DFT results

When In2AlAsSb2 in #156 ((0001) in-plane biaxial strain of +3%, no out-of-plane cell relaxation) is calculated with PBEsol (remark: without LO-TO splitting), the top zone-centre optical mode is 296 cm-1.
When TiNbC in #156 is calculated with PBE, the volume per atom is 14 Å^3/atom.
When simple cubic arsenic is calculated with PBE+rVV10L, the density of electronic states g(E) within roughly 0.2 eV on either side of the Fermi level is 0.435 states/eV per atom, the mean Fermi velocity ⟨v_F⟩ is 15.84 10⁵ m/s, the isotropic shear modulus μ (Hill approximation) is 39.08 GPa, the aggregate Young's modulus Y (VRH) is 101.4 GPa, the C11 is 189.1 GPa and the C12 is 30.94 GPa. When As (R-3m) is measured, the Young's modulus is 75.8 GPa.
We ran r2SCAN on LiNi5F12 in #65 and found that its maximum spin magnetic moment on a single atom is 1.960 Bohr magnetons.
We ran SevenNet-0 (machine-learned potential) on SnWO5 in #6 and found that its volume per atom is 14 Å^3/atom.
When caesium iodide (CsI) in #221 (fixed CsBr cell) is calculated with LAK, the calculated band gap E_g is 4.3 eV. In experiments on unstrained CsI (Pm-3m), the band gap is 6.2 eV.
When Sc2InN3 in #164 is calculated with r²SCAN+D3(BJ), the calculated band gap E_g is 1.2 eV.
We ran PBEsol on MgCuO2 in #156 (remark: doubtful) and found that its lattice constant c is 10.16 Å.